Compound & Symmetry & System & Functional & Remark & Result & measured \\
\hline
InGaSSe & No. 12 & - & HSE06 & - & calculated E$_g$^dir 2.260 eV & - \\
Ba$_2$CuAuO$_4$ & No. 12 & - & HSE06 & - & calculated E$_g$^dir 2.709 eV; directionally averaged hole effective mass (harmonic mean) 1.259 m_e; polycrystalline shear modulus in the Voigt-Reuss-Hill approximation 27.95 GPa; E$_{VRH}$ 75.13 GPa; Poisson's ratio (Hill) 0.344; longitudinal sound velocity v$_l$ (polycrystalline) 4.039 km/s & - \\
B-vanadium(V) oxide & - & [001]–[010] shear strain: +1.5% & DD-PBE0 & - & calculated E$_g$^dir 2.535 eV & unstrained V2O5 (Pmmn): smallest direct gap 2.3 eV (powder, diffuse reflectance) \\
TlAgSe & No. 129 & lattice parameters set to KAgSe values & SG4 & - & calculated E$_g$^dir 0.668 eV & - \\
sodium bismuth sulfide & No. 6 & - & B1WC & doubtful & calculated E$_g$^dir 0.829 eV & NaBiS2 (alloy, Fm-3m): band gap 1.4 eV (nanostructure, optical absorption) \\
LaPtSbO$_6$ & No. 149 & - & HSE06 & - & calculated E$_g$^dir 4.323 eV & - \\
Ca2V2O7 & C2/m & - & LDA & - & calculated E$_g$^dir 3.291 eV & Ca2V2O7 (P-1): band gap 2.67 eV (powder, UV-visible absorption edge) \\
magnesium telluride & No. 166 & uniaxially strained by -2% along [11$\bar{2}$0] & HSE06+D3(BJ) & - & calculated E$_g$^dir 3.026 eV & unstrained MgTe (F-43m): band gap 3.6 eV \\
BeGaAlSe$_4$ & No. 82 & -0.8% (001) biaxial strain & r2SCAN & - & calculated E$_g$^dir 2.403 eV & - \\
In3GaAlP5 & R3m & on the lattice of In3GaAlAs5 & PBEsol & - & calculated E$_g$^dir 0.285 eV & - \\
Hf2PtS3Se3 & P3m1 & - & optB88-vdW & - & calculated E$_g$^dir 1.220 eV & - \\
In3Al2P4Sb & Imm2 & on the lattice of In3Al2P4As & DSH+SOC & - & calculated E$_g$^dir 1.391 eV & - \\